We ran rev-vdW-DF2 on CoBr₂ (space group C2/m) and found that its mean atomic volume is 23.4 Å^3/atom.
We ran DFT-LDA on Sr₃ZrHfTiO₉ (space group Amm2) and found that its mean atomic volume is 12.9 Å^3/atom.
We ran DFT (PBE) on cubic perovskite KMgF₃ (-1% biaxial strain parallel to (110)) and found that its mean atomic volume is 13.1 Å^3/atom. In the lab, unstrained KMgF3 (Pm-3m) shows a volume of 12.70 Å³/atom (diffraction).
We ran DFT (PBEsol) on CoMn (space group Pm-3m) (remark: without LO-TO splitting) and found that its top zone-centre optical mode is 274 cm^-1.
When TaNbN2 (space group P-6m2) is calculated with DFT (PBEsol), the heat of formation is -1.35 eV atom⁻¹.
When Ge3Si3N8 (space group P-6) (-3% biaxial strain in the (0001) plane, other dimensions held) is calculated with DFT (PBEsol), the average nearest-neighbor distance is 1.735 Å, the min. Si–1NN distance is 1.697 Å and the largest Si–ligand distance in the first coordination shell is 1.732 Å.
We ran DFT (PBEsol) on SnSi₃C₂Ge₂ (space group Pmm2) (+1.2% biaxial strain parallel to (100)) and found that its electronic density of states near the Fermi level (within about 0.2 eV) is 0.231 states/eV per atom, its strain-induced change in total energy is 2.896 meV per atom and its mean biaxial stress (tension positive) is 2.373 GPa.
We ran DFT (PBEsol) on Nb₂O₅ (space group Pmm2) and found that its electron band mass is 0.56 m₀. Experiment gives Nb2O5 (phase not stated) an electron mass of 3 m_e (density-of-states).
When Li₂ZrMoO₆ (space group R3) is calculated with DFT (PBE), the direction-averaged hole mass mh (harmonic mean) is 2.145 m₀.
We ran DFT (PBEsol) on Bh-ordered CoPt (under an applied pressure of 2 GPa) and found that its lattice parameter along the a axis is 2.673 Å, its c is 4.191 Å, its mass density is 16.26 g/cm^3, its average nearest-neighbor distance is 2.603 Å, its min. Co–1NN distance is 2.603 Å and its largest Co–ligand distance in the first coordination shell is 2.673 Å. In the lab, CoPt (phase not stated) at ambient pressure shows a density of 15.74 g/cm³ (annealed, partially ordered).
We ran DFT (PBE) on Sc₅N₃P₂ (space group R3̄m) and found that its electronic density of states near the Fermi level (within about 0.2 eV) is 0.247 states/eV per atom.
We ran MACE-MPA-0 (machine-learned potential) on CoCu (space group P6₃/mmc) (+1% biaxial strain parallel to (0001)) and found that its mean atomic volume is 11.6 Å^3/atom.
When TaNbAsP (space group Pc) (+0.8% biaxial strain in the (010) plane) is calculated with DFT (PBE), the strain-induced change in total energy is 2.594 meV per atom and the mean biaxial stress (tension positive) is 3.214 GPa.
When IrNi (space group R-3m) is calculated with DFT (PBE), the electronic density of states near the Fermi level (within about 0.4 eV) is 1.639 states/eV per atom.
When SnSi₂C₃ (space group P3m1) (-3% biaxial (0001) strain at constant perpendicular cell length) is calculated with DFT (PBE), the strain-induced change in total energy is 32.37 meV per atom and the mean biaxial stress (tension positive) is -14.43 GPa.
We ran DFT (PBEsol) on an atomically thin sheet of VSnSe₄ (-1.6% in-plane biaxial strain) and found that its average nearest-neighbor distance is 2.507 Å, its distance between the outermost atomic planes is 3.176 Å, its min. Se–1NN distance is 2.453 Å and its largest Se–ligand distance in the first coordination shell is 2.705 Å.
When GaBP₂ (space group P4̄m2) is calculated with DFT (PBE), the direction-averaged hole mass mh (harmonic mean) is 0.244 m₀, the modulus of rigidity (Hill average) is 81.58 GPa, the Young's modulus (Voigt–Reuss–Hill average) is 195.8 GPa, the elastic constant C11 is 222.3 GPa and the elastic constant C12 is 30.12 GPa.
When Zn₂PBr (space group R3m) (+2% biaxial strain parallel to (0001)) is calculated with PET-MAD-S 1.6+D3(BJ) (machine-learned potential) (remark: without LO-TO splitting), the top zone-centre optical mode is 375 cm^-1.
When Cs3AgO (space group P63/mmc) (-2% biaxial strain in the (10-10) plane) is calculated with MACE-MPA-0+D3(BJ) (machine-learned potential), the mean atomic volume is 36.6 Å^3/atom.
When PbSiAs₂ (space group R3m) is calculated with DFT-LDA (remark: without LO-TO splitting), the top zone-centre optical mode is 444 cm^-1.
When CdZn₄SSe₄ (space group R3m) (uniaxial strain ∥ [0001]: +1.5%) is calculated with DFT (PBE), the lattice parameter along the a axis is 4.055 Å, the c is 51.03 Å, the mass density is 4.948 g/cm^3, the average nearest-neighbor distance is 2.477 Å, the min. S–1NN distance is 2.372 Å and the largest S–ligand distance in the first coordination shell is 2.448 Å.
When WN₂ (space group P6̄m2) (uniaxial strain ∥ [11̄00]: -1%) is calculated with r2SCAN meta-GGA, the static dielectric constant is 13.3.
We ran DFT-LDA on TiO₂ (space group P6₃/mmc) and found that its theoretical min. direct gap is 3.341 eV. As measured, TiO2 (anatase, I41/amd) has a smallest direct gap of 3.98 eV (experiment quoted from earlier work).
When Ta₂O₅ (space group Pmmn) (+1% biaxial strain parallel to (100)) is calculated with PET-MAD-S 1.6 (machine-learned potential), the mean atomic volume is 14.0 Å^3/atom. In experiments on unstrained Ta2O5 (Pmmm), the volume is 12.73 Å³/atom (diffraction).